- HfZr$_{3}$N$_{4}$ (space group P$\bar{3}$m1, No. 164), at a pressure of 8 GPa: PBEsol calculated energy gap 0.00 eV
- wurtzite GaAs: PBEsol volume per atom 23.2 Å³ per atom [measured: GaAs (F-43m): volume = 22.59 Å³/atom (diffraction)]
- OsSb$_{2}$ (space group Pnnm, No. 58): r²SCAN cell parameter a 5.965 Å, cell parameter along the b axis 6.723 Å, lattice constant c 3.242 Å, crystal density 11.08 g/cm³, mean nearest-neighbour distance 2.644 Å, shortest bond length from Sb to its first coordination sphere 2.644 Å [measured: a = 5.941, b = 6.687, c = 3.211 Å (diffraction, on the paper's own axes), density = 11.31 g/cm³ (loellingite)]
- Cs$_{2}$MoCl$_{6}$ (space group Fm$\bar{3}$m, No. 225): PBEsol single-crystal elastic constant C44 7.33 GPa, highest spin moment of any atom 1.602 μ_B, polycrystalline Poisson's ratio ν (Hill average) 0.295, longitudinal sound velocity v$_{l}$ (polycrystalline) 2.313 km s⁻¹, polycrystalline transverse sound velocity 1.247 km s⁻¹, Debye temperature from elastic constants 134.4 K
- SiGe (space group P$\bar{3}$m1, No. 164): LDA frequency of the lowest Γ-point optical mode (negative values denote imaginary frequencies) 72.86 cm⁻¹
- TaP (space group P$\bar{6}$m2, No. 187): PW91 frequency of the lowest Γ-point optical mode (negative values denote imaginary frequencies) 324.0 cm⁻¹
- Mg3Cu3As4 (space group P-43m): revTPSS (remark: doubtful: it includes the strain energy of another functional's geometry) formation enthalpy -0.11 eV per atom
- Lu$_{2}$Bi$_{2}$AsCl (space group P3m1, No. 156): PBE+D3(BJ) calculated energy gap 0.00 eV
- LiFeNbO$_{4}$ (space group Imma, No. 74): LDA longest Li bond length in the first coordination shell 1.981 Å
- BaMgSeTe (space group R3m, No. 160): GW (G0W0@PBE) calculated direct band gap 2.671 eV
- monoclinic In3TeSeS (space group No. 8), +1% biaxial strain in the (100) plane: PBE+D3(BJ) calculated direct band gap 0.404 eV
- L10 CuNi, +3% [100] uniaxial strain: r²SCAN calculated energy gap 0.00 eV
- 2H delafossite CuGaO$_{2}$: MACE-MPA-0 (machine-learned potential) frequency of the lowest Γ-point optical mode (negative values denote imaginary frequencies) 46.87 cm⁻¹
- InS (space group I4/mcm), +0.75% uniaxial strain along [001]: SevenNet-0 (machine-learned potential) volume per atom 26.2 Å³ per atom [measured: unstrained InS (Pnnm): volume = 23.29 Å³/atom (diffraction)]
- Hf$_{3}$Ti$_{4}$N$_{7}$ (space group Immm, No. 71): vdW-DF2 (remark: doubtful: it includes the strain energy of another functional's geometry) formation enthalpy -1.85 eV per atom
- PbZnSeTe (space group P3m1, No. 156): PBE effective mass of electrons 0.32 mₑ